Computed values

C4H8N3O4P (P1), under 1.5 GPa; r²SCAN+D3(BJ) (remark: doubtful); hole effective mass (harmonic mean over directions) 3.858 m₀
Cu2CdSiS4 (Pmn21), +1.5% biaxial strain in the (010) plane, other dimensions held; PBEsol0; computed energy gap 2.84 eV; vs measured: unstrained Cu2CdSiS4 (Pmn21): optical gap = 2.52 eV (at an unstated temperature, by diffuse reflectance spectroscopy)
BaCo2Ge (P63/mmc); HISS; near-Fermi-level density of states (DOS, window half-width ≈ 0.2 eV) 0.220 states/eV per atom; spin polarization near the Fermi level 11.31 %; maximum spin magnetic moment on a single atom 1.953 Bohr magnetons
Co4NiCu5 (P3m1); HSE06 hybrid DFT (remark: doubtful: it includes the strain energy of another functional's geometry); formation energy 0.07 eV per atom
TaZrSTe3 (P3m1); r²SCAN+rVV10; formation energy -0.85 eV per atom
C2H12Ga2N2 (P21/c), under 8 GPa; r²SCAN+D3(BJ); maximum first-shell Ga–neighbour separation r_max 1.558 Å; change in cell volume -25.41 %
LaCu2AsP (Fmm2); MGGAC; near-Fermi-level density of states (DOS, window half-width ≈ 0.4 eV) 0.366 states/eV per atom
C7H8S (P21); DD-PBE0; computed min. direct gap 6.303 eV